At the GGA-PBE level, YSc2InN4 [I-4m2] ((001) biaxial strain, ε = +1%) shows a strain normal to the (001) plane of -0.688 %.

At the r²SCAN level, Gd2SeP [R-3m] ((0001) biaxial strain, ε = +1%) shows a magnetic moment of 0.00 μB/atom.

According to GGA-PBEsol, B4 MgSe has a bulk modulus of 48 GPa. When MgSe (Fm-3m) is measured, the bulk modulus is 62.8 GPa (powder, energy-dispersive X-ray diffraction under pressure).

At the LDA level, Li3Ga [Fm-3m] (using the Li3Ag cell parameters) (remark: without LO-TO splitting) shows a highest zone-center phonon of 391 cm-1.

According to CHGNet 0.3.0 (machine-learned potential), Bi-V has an elastic constant C11 of 48.48 GPa, an elastic constant C12 of 52.21 GPa and an elastic constant C44 of -2.98 GPa.

According to PET-OMat-S (machine-learned potential), a 2D slab of HfTaSe4 (ε_biax = -2% in plane) has an energy relative to the unstrained cell of 8.416 meV/atom and a mean in-plane stress, positive in tension of -1.831 N/m.

At the r²SCAN level, Co3Ni4Si4 [P3m1] (using the Co3Ni4Ge4 cell parameters) shows a density of states within about 0.4 eV of the Fermi level of 0.818 states/eV per atom.

At the SevenNet-l3i5 (machine-learned potential) level, ordered Ga0.8Al0.2N [I-4m2] ((100) biaxial strain, ε = +1.5%) shows a volume of 11.8 Å³/atom.

According to GLLB-SC, a sheet of Hf3S4Se2 has a calculated band gap of 1.94 eV.

According to PET-OMat-S (machine-learned potential), pretulite (ScPO4) (-0.75% uniaxial deformation along [110]) has an energy relative to the unstrained cell of 0.200 meV/atom and a uniaxial stress, positive in tension of -0.800 GPa.

According to MACE-MPA-0 (machine-learned potential), IrO2 [P42/mnm] ((110) biaxial strain, ε = +0.5%) (remark: without LO-TO splitting) has a highest zone-center phonon of 655 cm-1. Experiment gives unstrained IrO2 (rutile, P42/mnm) a highest zone-centre phonon of 752 cm⁻¹ (A1g, highest of Raman-active modes only, Raman scattering).

At the GGA-PBE level, ordered HfGa0.5Al0.5 [Cmmm] ((010) biaxial strain, ε = +2%) shows a volume of 19.0 Å³/atom.

At the RPBE level, Ga5AlNSb5 [Cm] shows a calculated band gap of 0.00 eV.

At the r²SCAN level, ZrMoN2 [P-3m1] (remark: doubtful) shows a mean Fermi velocity of 3.284 10⁵ m/s.

At the r²SCAN level, B1 ZrN shows a volume of 12.1 Å³/atom. Experimentally, ZrN (Fm-3m) has a volume of 11.99 Å³/atom (diffraction).

At the GGA-PBE level, WMo [Cmmm] shows a density of states within about 0.2 eV of the Fermi level of 0.545 states/eV per atom and a mean Fermi velocity of 7.569 10⁵ m/s.

At the GGA-PBE level, TiMoSe2O2 [P-6m2] (remark: doubtful: it includes the strain energy of another functional's geometry) shows a formation energy of -1.14 eV/atom.

According to LDA, Al3PAsSb [Imm2] has a formation energy of -0.36 eV/atom.

According to GGA-PBE, BaCuSnTe4 [I-4] has a density of states within about 0.2 eV of the Fermi level of 0.596 states/eV per atom.

According to rev-vdW-DF2, GeBi2Sb2Te7 [P3m1] ((0001) biaxial strain, ε = -2.4%) has a strain normal to the (0001) plane of 2.637 %.

According to PBEsol+D3, In3Al3P2As4 [Cm] ((010) biaxial strain, ε = -0.8%) has a hole mass (harmonic mean over directions) of 0.189 m_e.

According to GGA-PBEsol, Na2H8AsPO10 [Pm] (3 GPa) has a volume of 9.2 Å³/atom.

At the GGA-PBEsol level, TiGeSi4N8 [Pm] shows an electron effective mass of 1.40 m_e.

At the GGA-PBE level, YLuO3 [P3m1] (remark: without LO-TO splitting) shows a highest zone-center phonon of 503 cm-1.